C3N3V2W4 [P3m1]; GGA-PBEsol; DOS near EF (about ±0.4 eV) 0.306 states/eV per atom; VRH shear modulus G 249.9 GPa; aggregate Young's modulus Y (VRH) 613.4 GPa; elastic stiffness c11 689.8 GPa; elastic stiffness c12 203.1 GPa; elastic stiffness c13 186.8 GPa
face-centered cubic gold, biaxial ε∥ = +1.5%, (111) plane; AM05; DOS near EF (about ±0.2 eV) 0.291 states/eV per atom; mean Fermi velocity ⟨vF⟩ 13.24 10⁵ m/s
BiIrTe [Pmn21]; vdW-DF2; minimum optical phonon frequency ω_min at the Γ point (imaginary modes negative) 64.18 cm⁻¹
C18H16N2O4 [P-1], -3% biaxial strain in the (100) plane, other dimensions held; rVV10 (remark: doubtful); hole eff. mass (directional harmonic avg.) 5.511 m₀
orthorhombic chromium diiodide; PBEsol+SOC; maximum site-projected spin moment 3.695 μB; maximum magnitude of the site-projected orbital moment 0.046 μB [lab value: ordered moment = 2.95 μB (for Cr, 8 K, time-of-flight neutron powder diffraction)]
Ba3TiO5 [P-43m]; GGA-PBEsol; volume per atom 19 Å³/atom
Sn2PbCdSe4 [Cmmm]; GGA-PBEsol; volume per atom 26 Å³/atom
Li2ZnSiSe2Te2 [C2]; PET-OMAD-S+D3(BJ) (machine-learned potential); VRH shear modulus G 14.00 GPa; aggregate Young's modulus Y (VRH) 37.55 GPa; Poisson's ratio (Hill) 0.341; longitudinal acoustic velocity (polycrystalline average) 3.564 km s⁻¹; S-wave velocity of the polycrystalline material 1.749 km s⁻¹; Debye temperature (elastic) 203.8 K